Cr3GeC (space group Cmcm, No. 63) | DFT (PBEsol) | maximum magnetic moment on an individual atom: 0.84 Bohr magnetons | net magnetization: 0.00 T | magnitude of the spin polarisation of the Fermi-level density of states: 0.0 % | E(lowest non-FM order) − E(FM): -13 meV per magnetic atom
Sr2BiCoO6 (space group P-1) | r²SCAN+U | maximum magnetic moment on an individual atom: 2.93 Bohr magnetons | net magnetization: 0.00 T | E(lowest non-FM order) − E(FM): -71 meV per magnetic atom
calcium silver gold phosphide (Ca3Ag3AuP2) (space group P-62m, No. 189) | DFT (r2SCAN) | maximum magnetic moment on an individual atom: 0.03 Bohr magnetons | net magnetization: 0.03 T | magnitude of the spin polarisation of the Fermi-level density of states: 3 %
SrPaN2 (space group R-3m) | DFT (r2SCAN) | maximum magnetic moment on an individual atom: 0.22 Bohr magnetons | net magnetization: 0.00 T | magnitude of the spin polarisation of the Fermi-level density of states: 0.0 % | E(lowest non-FM order) − E(FM): -6.3 meV per magnetic atom
niobium cobalt germanide (Nb6CoGe) (space group Pm-3, No. 200) | DFT (r2SCAN) | maximum magnetic moment on an individual atom: 1.67 Bohr magnetons | net magnetization: 0.00 T | magnitude of the spin polarisation of the Fermi-level density of states: 0.0 % | E(lowest non-FM order) − E(FM): -8 meV per magnetic atom
indium chromium oxide (InCrO3) (space group R3c, No. 161) | r²SCAN+U | maximum magnetic moment on an individual atom: 2.46 Bohr magnetons | net magnetization: 0.63 T | E(lowest non-FM order) − E(FM): 1 meV per magnetic atom [experiment: InCrO3 (Pnma): ordered moment 2.5 μB (for Cr, at 1.5 K, by neutron diffraction, on a polycrystal)]
inverse trirutile Cr2TeO6 | r²SCAN+U | maximum magnetic moment on an individual atom: 2.40 Bohr magnetons | net magnetization: 0.00 T | E(lowest non-FM order) − E(FM): -25 meV per magnetic atom [experiment: ordered moment 2.5 μB (tetragonal, for Cr, neutron diffraction)]
B2 VMn | DFT (r2SCAN) | maximum magnetic moment on an individual atom: 2.62 Bohr magnetons | net magnetization: 0.09 T | magnitude of the spin polarisation of the Fermi-level density of states: 6 %
U-Ir compound U3Ir (space group C2, No. 5) | DFT (r2SCAN) (remark: the magnetic order is undecided) | maximum magnetic moment on an individual atom: 1.74 Bohr magnetons | net magnetization: 0.00 T | magnitude of the spin polarisation of the Fermi-level density of states: 0.0 % | E(lowest non-FM order) − E(FM): 0.0 meV per magnetic atom
Li-Rh-Pt compound Li2RhPt (space group P-6m2, No. 187) | r²SCAN+rVV10 | maximum magnetic moment on an individual atom: 0.27 Bohr magnetons | net magnetization: 0.05 T | magnitude of the spin polarisation of the Fermi-level density of states: 32 % | E(lowest non-FM order) − E(FM): 1 meV per magnetic atom
osmium rhenium oxide (OsReO6) (space group Fm-3m, No. 225) | DFT (r2SCAN) | maximum magnetic moment on an individual atom: 0.34 Bohr magnetons | net magnetization: 0.00 T | magnitude of the spin polarisation of the Fermi-level density of states: 0.0 % | E(lowest non-FM order) − E(FM): -22 meV per magnetic atom
cesium rubidium iron fluoride (Cs2RbFeF6) (space group Fm-3m, No. 225) | r²SCAN+U (remark: the magnetic order is undecided) | maximum magnetic moment on an individual atom: 4.10 Bohr magnetons | net magnetization: 0.30 T | E(lowest non-FM order) − E(FM): 0.0 meV per magnetic atom
Cs2Nb3Sn5Br (space group P-3m1) | DFT (r2SCAN) (remark: the magnetic order is undecided) | maximum magnetic moment on an individual atom: 0.10 Bohr magnetons | net magnetization: 0.01 T | magnitude of the spin polarisation of the Fermi-level density of states: 5 % | E(lowest non-FM order) − E(FM): 3 meV per magnetic atom
Li2CoIO6 (space group P-1, No. 2) | r²SCAN+U | maximum magnetic moment on an individual atom: 3.01 Bohr magnetons | net magnetization: 0.00 T | E(lowest non-FM order) − E(FM): -23 meV per magnetic atom
lanthanum iron nitride (La3FeN4) (space group Pmmm, No. 47) | DFT (r2SCAN) | maximum magnetic moment on an individual atom: 2.33 Bohr magnetons | net magnetization: 0.00 T | magnitude of the spin polarisation of the Fermi-level density of states: 0.0 % | E(lowest non-FM order) − E(FM): -161 meV per magnetic atom
yttrium chromium selenide (YCr2Se4) (space group C2/m, No. 12) | hybrid DFT (HSE06) | maximum magnetic moment on an individual atom: 3.36 Bohr magnetons | net magnetization: 0.50 T | E(lowest non-FM order) − E(FM): 23 meV per magnetic atom
TiCrH3 (space group P4/nmm) | DFT (r2SCAN) | maximum magnetic moment on an individual atom: 2.37 Bohr magnetons | net magnetization: 0.00 T | magnitude of the spin polarisation of the Fermi-level density of states: 0.0 % | E(lowest non-FM order) − E(FM): -359.2 meV per magnetic atom
Dy2Ni2As (space group P63/mmc) | DFT (r2SCAN) (remark: 4f moments left out; the magnetic order is undecided) | maximum magnetic moment on an individual atom: 0.42 Bohr magnetons | net magnetization: 0.08 T | magnitude of the spin polarisation of the Fermi-level density of states: 13 % | E(lowest non-FM order) − E(FM): 0.0 meV per magnetic atom
Ti2TaAgCd (space group I4mm) | DFT (r2SCAN) | maximum magnetic moment on an individual atom: 0.68 Bohr magnetons | net magnetization: 0.00 T | magnitude of the spin polarisation of the Fermi-level density of states: 0.0 % | E(lowest non-FM order) − E(FM): -8 meV per magnetic atom
CrSI (space group P42/mmc, No. 131) | r²SCAN+rVV10 | maximum magnetic moment on an individual atom: 2.84 Bohr magnetons | net magnetization: 0.48 T | E(lowest non-FM order) − E(FM): 6.2 meV per magnetic atom
lutetium iron copper germanide (LuFeCuGe2) (space group I-4m2, No. 119) | DFT (r2SCAN) | maximum magnetic moment on an individual atom: 2.39 Bohr magnetons | net magnetization: 0.00 T | magnitude of the spin polarisation of the Fermi-level density of states: 0.0 % | E(lowest non-FM order) − E(FM): -45.7 meV per magnetic atom
thorium vanadium boride (ThVB4) (space group Pbam, No. 55) | DFT (r2SCAN) | maximum magnetic moment on an individual atom: 0.98 Bohr magnetons | net magnetization: 0.00 T | magnitude of the spin polarisation of the Fermi-level density of states: 0.0 % | E(lowest non-FM order) − E(FM): -67 meV per magnetic atom
molybdenum iridium silicide (MoIrSi) (space group Pnma, No. 62) | DFT (r2SCAN) | maximum magnetic moment on an individual atom: 0.61 Bohr magnetons | net magnetization: 0.00 T | magnitude of the spin polarisation of the Fermi-level density of states: 0.0 % | E(lowest non-FM order) − E(FM): -10 meV per magnetic atom
lanthanum yttrium sulfide (LaYS) (space group P4/nmm, No. 129) | DFT (r2SCAN) | maximum magnetic moment on an individual atom: 0.18 Bohr magnetons | net magnetization: 0.07 T | magnitude of the spin polarisation of the Fermi-level density of states: 18 % | E(lowest non-FM order) − E(FM): 23 meV per magnetic atom